Calculated properties

- Cu$_{10}$Hg$_3$Zn$_2$Ge$_5$S$_{20}$ (space group C2, #5): DFT-r2SCAN formation energy per atom -0.45 eV atom⁻¹
- Ag$_{16}$Ga$_{15}$SbTe$_8$S$_{24}$ (space group P1, #1): r2SCANh formation energy per atom -0.54 eV atom⁻¹
- CsK$_2$Sb (space group Fm$\bar{3}$m, #225): r2SCAN+rVV10 formation energy per atom -0.59 eV atom⁻¹
- V2Co21B6 (space group Fm-3m): DFT-r2SCAN formation energy per atom -0.17 eV atom⁻¹
- Au$_3$Zn (space group Pm$\bar{3}$m, #221): DFT-r2SCAN formation energy per atom -0.12 eV atom⁻¹
- Li$_6$Hg$_2$O (space group Fm$\bar{3}$m, #225): DFT-r2SCAN formation energy per atom -0.82 eV atom⁻¹
- Ba$_4$BiAsO (space group I4mm, #107): r2SCAN+rVV10 formation energy per atom -1.77 eV atom⁻¹
- LiTi$_2$O$_4$ (space group P2/m, #10): r2SCAN+U formation energy per atom -3.00 eV atom⁻¹
- Ag$_2$BeSiTe$_4$ (space group I$\bar{4}$, #82): HSE06+D3 formation energy per atom -0.18 eV atom⁻¹
- YThPd2 (space group Amm2): DFT-r2SCAN formation energy per atom -0.86 eV atom⁻¹
- CsTl$_2$NbS$_4$ (space group I$\bar{4}$2m, #121): r2SCAN+rVV10 formation energy per atom -1.00 eV atom⁻¹
- Cu$_2$SnS$_3$ (space group Cc, #9): r2SCAN+rVV10 formation energy per atom -0.43 eV atom⁻¹ [lab value: formation enthalpy = -263.8 kJ/mol (powder, measured enthalpy of 2CuS + SnS reaction)]
- NaMg$_{30}$AlO$_{32}$ (space group P4/mmm, #123): DFT-r2SCAN formation energy per atom -2.95 eV atom⁻¹
- Mo$_{24}$AgSi$_7$ (space group Im$\bar{3}$, #204): DFT-r2SCAN formation energy per atom -0.24 eV atom⁻¹
- Cs$_4$MnF$_6$ (space group R$\bar{3}$c, #167): r2SCAN+U formation energy per atom -2.94 eV atom⁻¹
- cubic ZrAl$_3$: DFT-r2SCAN formation energy per atom -0.50 eV atom⁻¹ [lab value: ZrAl3 (D023 tetragonal (tI16), I4/mmm): formation enthalpy = -206.4 kJ/mol (298 K, solution calorimetry in liquid Al)]